LDA gives Rh in Fm-3m (-1.2% uniaxial strain along [111]) a theoretical band gap of 0.00 eV. When unstrained Rh (Fm-3m) is measured, the band gap is 0 eV (a metal, no gap).
MACE-MPA-0 (machine-learned potential) gives RuNiPtGa in F-43m a volume of 13.9 Å³/atom.
r2SCAN gives Pd2Si in P-62m (+2% (10-10) biaxial strain) a volume of 14.3 Å³/atom. Experimentally, unstrained Pd2Si (P-62m) has a volume of 13.94 Å³/atom (diffraction).
PBEsol predicts that BeP2 in P21/c (at 2.5 GPa) has a volume of 15.6 Å³/atom.
HSE06 predicts that HgLi2SSe3Si in Cm (Cm-ordered, unlike-pair fraction 50%) has an energy relative to the Cm order with 67% unlike pairs of 5.992 meV/atom.
r2SCAN predicts that Ge3SiVW in C2 has a mean distance from the V site to its 14 nearest neighbours of 2.865 Å.
GFN1-xTB (tight binding) predicts that AlPd7 in I4/mmm has a bulk modulus of 136 GPa.
B3LYP gives LiO2Sc in R-3m a theoretical smallest direct gap of 5.847 eV.
r2SCAN predicts that FeNiPd in C2/m has a bulk modulus of 187 GPa.
r2SCAN+D3(BJ) gives HfSnTaTe6 in P3m1 (uniaxially strained by -1.5% along [1-100]) a density of states within about 0.2 eV of the Fermi level of 0.429 states/eV per atom, an energy relative to the unstrained cell of 1.410 meV/atom and a uniaxial stress, positive in tension of -1.043 GPa.
HSE06+D3(BJ) predicts that C28H22O2S4 in P21/c (remark: doubtful: the cell isn't fully relaxed; without LO-TO splitting) has a highest zone-center phonon of 3268 cm-1.
PBEsol gives Co3Ga2Ge in Cmmm (non-spin-polarized) a lattice constant a of 4.072 Å, a lattice constant b of 12.31 Å, a lattice constant c of 2.769 Å, a density of 9.301 g/cm³ and a mean distance to the nearest neighbour of 2.423 Å.
r2SCAN predicts that Cd5Hg2Te7 in R3m (+3% biaxial strain in the (0001) plane) has an energy relative to the unstrained cell of 13.23 meV/atom and a mean in-plane stress, positive in tension of 2.014 GPa.
PBEsol predicts that TeV in Cmcm has a volume of 20.7 Å³/atom. Measurements on TeV (P63/mmc) find a volume of 20.61 Å³/atom (diffraction).
PBEsol+SOC predicts that LaCeCu2Ge2 in P-6m2 has a magnetic moment of 0.14 μB/atom.
SevenNet-0 (machine-learned potential) predicts that Mg2GeSe4 in Fd-3m has a volume of 24.0 Å³/atom.